Compound & Symmetry & System & Method & Result & lab value \\
\hline
Ba2PdNiSb2 & P-6m2 & -1.2% biaxial strain in the (0001) plane & PBEsol & cell parameter a 4.412 Å; c lattice constant 9.865 Å; ρ 6.822 g/cm3; mean nearest-neighbour distance 2.874 Å; minimum distance from Pd to its nearest neighbors 2.547 Å; distance from Pd to its farthest first-shell neighbor 2.547 Å & - \\
ordered Cs2AgP0.5As0.5 & Amm2 & ε_biax = +1.6% in the (100) plane & HSE06 & cell parameter a 6.404 Å; lattice constant b 11.29 Å; c lattice constant 8.267 Å; ρ 4.743 g/cm3; mean nearest-neighbour distance 3.137 Å; minimum distance from Cs to its nearest neighbors 3.786 Å & - \\
Be4CdTe5 & I-4m2 & - & r²SCAN & cell parameter a 4.096 Å; c lattice constant 29.72 Å; ρ 5.237 g/cm3; mean nearest-neighbour distance 2.500 Å & - \\
ordered Ba0.5Ca0.5RuO3 & Pmn2_1 & at a pressure of 7.5 GPa & r²SCAN & cell parameter a 7.758 Å; lattice constant b 5.512 Å; c lattice constant 5.487 Å; ρ 6.730 g/cm3; mean nearest-neighbour distance 2.064 Å; minimum distance from Ba to its nearest neighbors 2.523 Å & - \\
C12H4F4Cl2O2 & P-1 & at a pressure of 1 GPa & r2SCAN+D3(BJ) & cell parameter a 5.482 Å; lattice constant b 5.479 Å; c lattice constant 9.376 Å; ρ 1.972 g/cm3; mean nearest-neighbour distance 1.267 Å; minimum distance from C to its nearest neighbors 1.081 Å & - \\
ZrTi7N4 & Amm2 & +0.8% uniaxial strain along [100] & r²SCAN & cell parameter a 6.178 Å; lattice constant b 6.990 Å; c lattice constant 7.156 Å; ρ 5.183 g/cm3; mean nearest-neighbour distance 2.079 Å; minimum distance from N to its nearest neighbors 2.042 Å & - \\
Mn2N & Pnnm & +1% biaxial strain in the (001) plane & r²SCAN & cell parameter a 4.424 Å; lattice constant b 4.972 Å; c lattice constant 2.774 Å; ρ 6.742 g/cm3; mean nearest-neighbour distance 1.958 Å; minimum distance from N to its nearest neighbors 1.958 Å & unstrained Mn2N (phase not stated): density = 6.572 g/cm³ (X-ray density) \\
chalcopyrite CuBSe2 & I-42d & -1.5% biaxial strain in the (001) plane & HSE06 & cell parameter a 5.242 Å; c lattice constant 9.727 Å; ρ 5.772 g/cm3; mean nearest-neighbour distance 2.150 Å; minimum distance from Se to its nearest neighbors 2.073 Å; distance from Se to its farthest first-shell neighbor 2.073 Å & - \\
Nb2VMo & P4/mmm & - & PBEsol & cell parameter a 3.162 Å; c lattice constant 6.317 Å; ρ 8.748 g/cm3; mean nearest-neighbour distance 2.734 Å & - \\
Na9NTe3 & Pm-3m & - & PBEsol & cell parameter a 6.912 Å; ρ 3.036 g/cm3; mean nearest-neighbour distance 2.750 Å & - \\
Eu4Sb2O & I4/mmm & ε_biax = +2.4% in the (001) plane & PBEsol & cell parameter a 4.880 Å; c lattice constant 16.27 Å; ρ 7.437 g/cm3; mean nearest-neighbour distance 2.729 Å; minimum distance from O to its nearest neighbors 2.440 Å; distance from O to its farthest first-shell neighbor 2.440 Å & unstrained Eu4Sb2O (I4/mmm): a = 4.919, c = 17.124 Å \\
Sn4SO7 & R3 & - & r²SCAN & cell parameter a 7.588 Å; c lattice constant 8.740 Å; ρ 7.075 g/cm3; mean nearest-neighbour distance 2.119 Å & - \\
MoPd8 & I4/mmm & +0.75% biaxial strain in the (001) plane & r²SCAN & cell parameter a 8.325 Å; c lattice constant 3.879 Å; ρ 11.70 g/cm3; mean nearest-neighbour distance 2.714 Å; minimum distance from Mo to its nearest neighbors 2.718 Å; distance from Mo to its farthest first-shell neighbor 2.734 Å & - \\
TiPt2Se6 & C2/m & - & r2SCAN+D3(BJ) & cell parameter a 13.22 Å; lattice constant b 3.657 Å; c lattice constant 8.610 Å; ρ 7.564 g/cm3; mean nearest-neighbour distance 2.521 Å; conventional unit-cell parameter β 105.8 degrees & - \\
RhPd4Zn5 & P4/mmm & under uniaxial strain of +1% in the [001] direction & r²SCAN & cell parameter a 3.042 Å; c lattice constant 14.99 Å; ρ 10.24 g/cm3; mean nearest-neighbour distance 2.608 Å; minimum distance from Rh to its nearest neighbors 2.584 Å; distance from Rh to its farthest first-shell neighbor 2.584 Å & - \\
CaMg2Ir & Cmcm & - & r²SCAN & cell parameter a 4.243 Å; lattice constant b 10.38 Å; c lattice constant 8.006 Å; ρ 5.290 g/cm3; mean nearest-neighbour distance 2.781 Å & - \\